DFT results

Rh4CuAl5 (P4/mmm, No. 123), -1.2% (001) biaxial strain; WC; calculated band-gap energy: 0.00 eV
InTe2 (P-3m1, No. 164), +0.5% (10-10) biaxial strain; HSE06; calculated band-gap energy: 0.00 eV
CSe2 (R-3c, No. 167); HSE06+D3; calculated band-gap energy: 3.32 eV
Zn4O3Se (I-42m); HSE06; calculated band-gap energy: 1.88 eV
Cd3S2Te (Cm, No. 8), Cm ordered phase; mBJ; calculated band-gap energy: 1.75 eV
Hf2Ni2AlAs (I-42d, No. 122), +2% [001] uniaxial strain, lateral dimensions fixed; evGW@r²SCAN; calculated band-gap energy: 1.06 eV
Y2CrNiGe4 (Amm2, No. 38); PBEsol (remark: not the ground state); calculated band-gap energy: 0.00 eV
WMoRu5Ag (Amm2, No. 38), +1.6% (001) biaxial strain; PBEsol; calculated band-gap energy: 0.00 eV
Cd2PbSiAs4 (I-42m); PBEsol; calculated band-gap energy: 0.00 eV
BaAl2TiO6 (R-3, No. 148); DD-r²SCANH; calculated band-gap energy: 6.36 eV
InSH (Pm, No. 6), uniaxial strain ε = +1% along [001]; rev-vdW-DF2; calculated band-gap energy: 1.59 eV
NbSi2 (Cmcm, No. 63); r²SCAN; calculated band-gap energy: 0.00 eV; vs measured: NbSi2 (P6222): band gap = 0 eV (a metal, no gap)
Cs2TaOBr5 (I4mm, No. 107), under 3 GPa pressure; LDA; calculated band-gap energy: 1.56 eV
LaCu3O4 (Pm-3n, No. 223), under 8 GPa pressure; HSEsol+SOC; calculated band-gap energy: 0.00 eV
Li3AsSe4 (P-43m, No. 215); MS2; calculated band-gap energy: 0.55 eV
ordered In0.5Al0.5P0.75Sb0.25 (Cm, No. 8); PBEsol; calculated band-gap energy: 0.35 eV
Sr2SnO4 (P21/c, No. 14), +1.6% [010] uniaxial strain, lateral dimensions fixed; r²SCAN; calculated band-gap energy: 2.95 eV; vs measured: unstrained Sr2SnO4 (Cmce): optical gap = 4.6 eV (roughly, at an unstated temperature, by optical absorption)
Ba2LaTaO6 (R-3), +1.5% uniaxial strain along [1-100]; GW (G0W0 from PBE) (remark: doubtful: the cells may differ in a second way, such as a distortion that only some of them made, so their differences needn't come from the stated change); calculated band-gap energy: 4.94 eV
Bi2Ge3O9 (P63/m, No. 176), -1.2% (11-20) biaxial strain; HSE06+D3(BJ); calculated band-gap energy: 4.45 eV
GeSb4Se7 (P-3m1, No. 164), uniaxial strain ε = +1% along [1-100]; HSE06; calculated band-gap energy: 0.35 eV
tetradymite-type Sb2SeTe2 (R-3m, No. 166); optB88-vdW (remark: doubtful: the gap is so narrow that the bands may be crossed or inverted); calculated band-gap energy: 0.05 eV; vs measured: band gap = 0.34 eV (296 K, optical transmission)
Ti2S3 (R-3, No. 148); r²SCAN; calculated band-gap energy: 0.00 eV
Sb4SSeTe4, sheet, -1% uniaxial strain along a shortest lattice vector; PBEsol; calculated band-gap energy: 0.81 eV
HfFe5 (F-43m, No. 216), ε_biax = +2% in the (001) plane, all other strains zero; HSE06; calculated band-gap energy: 0.00 eV